Ba$_2$Li (I4/mcm, #140) by GGA-PBEsol (remark: doubtful) → resistivity at 300 K 170.2 μΩ cm
NbW$_2$C$_2$N (Amm2, #38) by r²SCAN (remark: doubtful) → resistivity at 300 K 22.0 μΩ cm
Zr$_4$N$_3$ (I4/mmm, #139) by GGA-PBEsol → resistivity at 300 K 32.6 μΩ cm
NbO (Pm$\bar{3}$m, #221), 7.5 GPa by r²SCAN → resistivity at 300 K 16.2 μΩ cm [measured: NbO (Pm-3m) at ambient pressure: resistivity 21 μΩ cm (295 K)]
ZrPt$_7$ (Fm$\bar{3}$m, #225) by r²SCAN → resistivity at 300 K 17.0 μΩ cm
Zr$_3$Ti$_3$Si$_2$P (P$\bar{6}$2m, #189) by r²SCAN (remark: doubtful) → resistivity at 300 K 37.0 μΩ cm
MgPt$_6$Pd (Fm$\bar{3}$m, #225) by r²SCAN → resistivity at 300 K 9.9 μΩ cm
TaPtCu$_4$ (F$\bar{4}$3m, #216) by r²SCAN → resistivity at 300 K 47.5 μΩ cm
Nb$_2$BSb (P6$_3$/mmc, #194), constrained to the Nb$_2$BAs lattice by r²SCAN → resistivity at 300 K 26.8 μΩ cm
Ti$_6$GaSn$_2$ (P$\bar{6}$2m, #189) by GGA-PBEsol → resistivity at 300 K 57.1 μΩ cm
Sc$_2$Se (P$\bar{3}$m1, #164) by r²SCAN → resistivity at 300 K 78.1 μΩ cm
Zr2CO (Pmma), on the lattice of Zr2CN by r²SCAN → resistivity at 300 K 38.9 μΩ cm